Si2CGe in P3m1, (11-20) surface, 6.8 Å film; DFT (PBE); E_vac − E_CBM: 4.41 eV
zinc-blende GaP in F-43m, (110) surface, 5.8 Å film; DFT (PBE); E_vac − E_CBM: 4.95 eV [experimental value: electron affinity 3.74 eV ((110) face, photoemission ionisation energy less the band gap)]